Task: estimate the DFT-PBE result for zinc-blende SiGe (F-43m) (-1.6% biaxial strain in the (110) plane).
Answer: V/N 21 A^3/atom

Q: What does DFT-PBEsol give for ordered Al₀.₂₅In₀.₇₅P (P4̄3m, no. 215) (+1% [110] uniaxial strain)?
A: The V/N is 24 A^3/atom.

Q: What does DFT (r2SCAN) give for Ir2Si (P63/mmc) (at 20 GPa)?
A: The V/N is 13 A^3/atom.

Q: What does PET-OMat-S (machine-learned potential) give for GeSi2N4 (Pm)?
A: The V/N is 11 A^3/atom.

Task: estimate the DFT-PBEsol result for perovskite potassium nickel trifluoride (Pm3̄m, no. 221) (remark: doubtful).
Answer: V/N 12 A^3/atom

Q: What does DFT-PBEsol give for γ-Cu₃Sn (Fm3̄m, no. 225)?
A: The V/N is 14 A^3/atom.
When Cu3Sn (Cmcm) is measured, the volume is 14.28 Å³/atom (293 K, diffraction).

Q: What does MACE-MPA-0 (machine-learned potential) give for Li₂CdSnGa₂ (R3m, no. 160)?
A: The V/N is 22 A^3/atom.

Task: estimate the DFT-PBEsol result for SrRuO3 (I4/mcm) (+1.6% biaxial strain in the (001) plane).
Answer: V/N 12 A^3/atom
In experiments on unstrained SrRuO3 (Pnma), the volume is 12.08 Å³/atom (diffraction).